Calculated properties

When PbCl4 (C2/c) is calculated with PBE, the atomic volume is 43.8 Å^3/atom.
We ran r²SCAN on CsAgTe (P63/mmc, #194) and found that its atomic volume is 37.8 Å^3/atom.
We ran PBE on LiBiO2 (Ibam) and found that its atomic volume is 14.9 Å^3/atom. Experiment gives LiBiO2 (Ibam) a volume of 14.51 Å³/atom (diffraction).
We ran r²SCAN on Cu4Mg5S7 (P-3m1, #164) and found that its atomic volume is 16.2 Å^3/atom.
We ran r²SCAN on NiTcO3 (R3c, #161) and found that its atomic volume is 10.3 Å^3/atom.
We ran r²SCAN on BaRu3Sn6 (Cmcm, #63) and found that its atomic volume is 23.9 Å^3/atom.
When Cs2AgSb (Cmcm) is calculated with HSEsol, the atomic volume is 42.4 Å^3/atom.
We ran r²SCAN on MgNi4ZnP2 (Pm, #6) and found that its atomic volume is 12.7 Å^3/atom.
When KCuZnAs4 (I-4m2, #119) is calculated with r²SCAN, the atomic volume is 23.7 Å^3/atom.
When YNi3Ga2 (P6/mmm) is calculated with r²SCAN, the atomic volume is 14.6 Å^3/atom.
We ran PBE on PrNiGe (Pnma, #62) and found that its atomic volume is 19.7 Å^3/atom.
We ran r2SCAN+U on NaFePt2O6 (P21/m, #11) and found that its atomic volume is 11.4 Å^3/atom.